DFT (PBEsol) run on cubic strontium dichloride, geometry optimized at the r²SCAN+rVV10 level (remark: on the structure from r²SCAN+rVV10) finished: high-frequency relative permittivity = 2.99; vs lab value: electronic permittivity 2.72 (fluorite)
vdW-DF-cx run on dimorphite (tetraarsenic trisulfide) (Pnma, orthorhombic) finished: V/N = 25.3 Å^3/atom; vs lab value: volume 26.28 Å³/atom (diffraction)
MS2 run on rutile-type osmium(IV) oxide finished: cell length a = 4.458 Å, unit cell dimension c = 3.199 Å; vs lab value: a = 4.51, c = 3.19 Å (tetragonal)
r2SCAN meta-GGA run on spinel Er₂CdS₄ (remark: 4f levels left out) finished: calculated energy gap = 1.58 eV; vs lab value: optical gap 1.8 eV (spinel, approximate, optical absorption)
BEEF-vdW run on zircon lutetium vanadate finished: cell length a = 7.121 Å, unit cell dimension c = 6.298 Å; vs lab value: a = 7.024, c = 6.232 Å (zircon type)
LC-ωPBE run on KZn₄(BO₃)₃ (P2/c, monoclinic), r2SCAN-optimized structure finished: calculated smallest valence-to-conduction band separation at the same k-point = 10.41 eV
B3LYP run on NaBa₂Cu₃S₅ (C2/m, monoclinic), r2SCAN-optimized structure finished: calculated smallest valence-to-conduction band separation at the same k-point = 2.41 eV
revPBE run on IrSi₃ (iridium trisilicide) (P6₃mc, hexagonal) finished: formation energy per atom = 0.09 eV/atom